Simulation summary

magnesium bismuth oxide MgBi₂O₆ in P4₂/mnm, Sb substitutional on Bi, 1 in 8 by r2SCAN+D3(BJ)-ATM -> calculated widest gap near the Fermi level 0.266 eV, calculated gap between filled and empty levels 0.266 eV [experiment: undoped MgBi2O6 (trirutile, P42/mnm): band gap 1.66 eV (powder, UV-Vis diffuse reflectance)]
cesium rubidium gold phosphide CsRbAuP in P2₁/m, Ba substitutional on Rb, 1 in 8 by rMS-RPBEl -> calculated widest gap near the Fermi level 0.861 eV, calculated gap between filled and empty levels 0.000 eV
Mg₃Sc₂SiO₈ in Cm, neutral antisite Mg on the Sc sublattice (site 1 of 2), 28-atom cell by HSE06 -> calculated widest gap near the Fermi level 3.853 eV, calculated gap between filled and empty levels 1.517 eV, net spin moment of the cell 1 μB, largest spin moment on one atom 0.727 μB
c-zirconium(IV) nitride by DD-r2SCANH -> calculated widest gap near the Fermi level 1.537 eV, calculated gap between filled and empty levels 1.537 eV [experiment: band gap 1.6 eV (cubic Th3P4 type, direct; spectroscopy combined with theory, soft X-ray spectroscopy)]
Ag₂CdSnS₂Se₂ in C2, neutral Sn self-interstitial, 32-atom cell by HLE17 -> calculated widest gap near the Fermi level 0.809 eV, calculated gap between filled and empty levels 0.809 eV
MgZn2O3 in C2221, Cu substituting for Mg, 1 in 8 by HSE06 -> calculated widest gap near the Fermi level 2.978 eV, calculated gap between filled and empty levels 2.978 eV, net spin moment of the cell 1 μB, largest spin moment on one atom 0.778 μB [experiment: MgZn2O3 (alloy, P63mc): band gap 3.99 eV (film, optical transmission)]
magnesium mercury zinc sulfide MgHgZnS₃ in P3m1, neutral Zn monovacancy (site 2 of 2), 48-atom cell by LDA (remark: doubtful: the moment doesn't fit the electron count, so bands are partly filled on this k-mesh) -> calculated widest gap near the Fermi level 0.819 eV, calculated gap between filled and empty levels 0.000 eV
Mg₃BN₃ (magnesium boron nitride) in P4/mmm, neutral B self-interstitial, 56-atom cell by AM05 -> calculated widest gap near the Fermi level 0.613 eV, calculated gap between filled and empty levels 0.024 eV
ZnGeN2 in R3m, neutral Ge-on-Zn antisite, 28-atom cell by LAK -> calculated widest gap near the Fermi level 0.237 eV, calculated gap between filled and empty levels 0.053 eV [experiment: undoped ZnGeN2 (orthorhombic, Pna21): band gap 3.3 eV]
cesium scandium chloride Cs₂ScCl₅ in P4/mmm by ωB97X -> calculated widest gap near the Fermi level 10.16 eV, calculated gap between filled and empty levels 10.16 eV
CoN2O2I in Pnma, S substituting for N (site 1 of 2), 1 in 16 by r2SCAN+rVV10 -> calculated widest gap near the Fermi level 0.597 eV, calculated gap between filled and empty levels 0.597 eV
BaWO₄ (barium tungstate) in C2/c by HSEsol -> calculated widest gap near the Fermi level 6.337 eV, calculated gap between filled and empty levels 6.337 eV
magnesium manganese gallium nitride Mg₂MnGaN₄ in Pmn2₁, neutral antisite Ga on the Mn sublattice, 32-atom cell by PBEsol (remark: doubtful) -> calculated widest gap near the Fermi level 0.234 eV
K2HfPoO6 in Fm-3m, neutral Hf-on-K antisite, 30-atom cell by r2SCAN+D3(BJ) -> calculated widest gap near the Fermi level 1.689 eV, calculated gap between filled and empty levels 0.000 eV
quartz-type germania by WC -> calculated widest gap near the Fermi level 3.538 eV, calculated gap between filled and empty levels 3.538 eV [experiment: band gap 6.6 eV (hexagonal, quartz type)]
Cs₅H₄Br in C2/m by HSE06 -> calculated widest gap near the Fermi level 3.871 eV, calculated gap between filled and empty levels 3.871 eV